Computed values

According to GGA-PBE, MnSe (No. 225) (with the lattice vectors of MnS) has a net spin moment of 2.10 μ_B/atom.
At the GGA-PBEsol level, ordered Mg0.5Cd0.5Cu2O3 (No. 8) shows a net spin moment of 0.00 μ_B/atom.
At the GGA-PBE level, ZrMoSi4 (Cmme) shows a ΔEf of -0.40 eV atom⁻¹.
According to SevenNet-l3i5 (machine-learned potential), VTiBa2O6 (No. 123) has a second-order elastic constant C44 of 96.97 GPa, a Poisson's ratio νH in the Hill approximation of 0.306, a longitudinal sound velocity vl (polycrystalline) of 6.380 km/s, an isotropic aggregate VS of 3.373 km/s and a Debye temperature from elastic wave velocities of 477.7 K.
At the GGA-PBEsol level, B2 TiPt (Pm-3m) shows a volume per atom of 15.5 Å3/atom. When TiPt (Pm-3m) is measured, the volume is 16.26 Å³/atom (diffraction).
At the GGA-PBEsol level, ordered Ga0.6Al0.4As0.4Sb0.6 (No. 44) (sheared by +3.6% between the [001] and [010] axes) shows an avg. NN distance rNN of 2.521 angstrom, a minimum first-shell coordination distance d_min of As of 2.448 angstrom and a longest As bond length in the first coordination shell of 2.516 angstrom.
According to PW91, Sc3C2I (P-3m1) (on the lattice of Y3C2I) has an effective mass of electrons of 0.76 m_0.
At the PET-OMat-S (machine-learned potential) level, CrMo5Ti2N8 (No. 156) (+3% biaxial strain parallel to (0001)) shows a volume per atom of 10.2 Å3/atom.
According to GGA-PBEsol, AgPdAu2 (No. 216) (with the lattice vectors of Au2NiAg) has a calculated bandgap energy of 0.00 eV.
At the HSE06@PBE level, LiH2N (No. 82) shows a calculated direct band gap of 5.199 eV.
According to GGA-PBEsol, V3Se4 (No. 12) (biaxially strained by +2% in the (001) plane, cell otherwise fixed) has a net spin moment of 0.29 μ_B/atom.
At the GGA-PBEsol level, Ga5AlN6 (Cm) (+2.4% biaxial strain in the (010) plane) shows a calculated direct band gap of 1.642 eV.
According to GGA-PBE, GeSiN2O (P21) has a volume per atom of 13.2 Å3/atom.
At the GGA-PBEsol level, W3Al (Pm-3n) shows a bulk modulus of 269 GPa.
At the mBJ level, SnHfO4 (No. 115) shows a calculated direct band gap of 3.204 eV.
According to r²SCAN, MoVTiN3 (No. 156) (under an applied pressure of 1.5 GPa) has a DOS within ~0.2 eV of EF of 0.495 states/eV per atom.
According to LDA, a 2D sheet of ReMo2S5Se (uniaxial strain of +2% parallel to the shortest primitive vector) has a calculated bandgap energy of 0.00 eV.
At the SevenNet-0 (machine-learned potential) level, NbZr3O8 (No. 25) (remark: without LO-TO splitting) shows a highest optical phonon frequency at Γ of 596 cm^-1.
According to WC, AlN (No. 194) (under an applied pressure of 2 GPa) has a calculated direct band gap of 2.534 eV. In the lab, AlN (F-43m) shows a smallest direct gap of 5.93 eV (film, spectroscopic ellipsometry).
At the PBE+D3(BJ) level, ordered W0.5Mo0.5S2 (No. 160) (+1.5% biaxial strain parallel to (0001)) shows a volume per atom of 17.7 Å3/atom.
At the LDA level, Ga5InN6 (P3m1) (remark: doubtful: it includes the strain energy of another functional's geometry) shows a ΔEf of -0.80 eV atom⁻¹.
At the GGA-PBEsol level, Sn2Mo (No. 180) (-0.8% biaxial strain parallel to (0001)) shows a calculated bandgap energy of 0.20 eV.
According to GGA-PBEsol, CdAlInO4 (No. 160) has a calculated direct band gap of 0.996 eV.
At the LDA level, H2PbFe2As2O10 (No. 12) (remark: doubtful) shows a volume per atom of 10.8 Å3/atom. In the lab, H2PbFe2As2O10 (C2/m) shows a volume of 11.50 Å³/atom (diffraction).
According to GGA-PBEsol, ordered Ta0.5Nb0.5Ru3 (No. 123) (-1.5% [100] uniaxial strain) has a DOS within ~0.2 eV of EF of 1.136 states/eV per atom and a tension-positive uniaxial stress of -3.357 GPa.
According to GGA-PBE, ordered Cs0.5Rb0.5Fe2As2 (No. 65) (biaxially strained by -3.6% in the (100) plane, cell otherwise fixed) has a net spin moment of 0.33 μ_B/atom.
According to RPBE, W2TaN3 (No. 187) has a DOS within ~0.2 eV of EF of 0.402 states/eV per atom.
At the WC level, PbGe2SiO8 (No. 65) (remark: doubtful: it includes the strain energy of another functional's geometry) shows a ΔEf of -1.67 eV atom⁻¹.
According to rSCAN, CrFeSi2 (No. 4) (+3% [100] uniaxial strain) has a net spin moment of 0.46 μ_B/atom.
According to PBE+D3(BJ), ordered SnS0.75Se0.5Te0.75 (No. 6) (-3.6% [010] uniaxial strain) has a cell parameter a of 6.776 angstrom, a b-axis length of 3.721 angstrom, a c lattice constant of 12.50 angstrom, a mass per unit volume of 5.859 g cm⁻³, an avg. NN distance rNN of 2.724 angstrom and a minimum first-shell coordination distance d_min of Te of 2.901 angstrom.
According to r2SCAN+D3(BJ), ordered Sn0.25Ge0.5Si0.25O2 (No. 12) (-1.5% biaxial strain parallel to (001)) has an effective mass of electrons of 0.31 m_0.
At the LDA level, ordered AlP0.5As0.25Sb0.25 (No. 111) shows an isotropic aggregate VS of 3.540 km/s and a Debye temperature from elastic wave velocities of 415.1 K.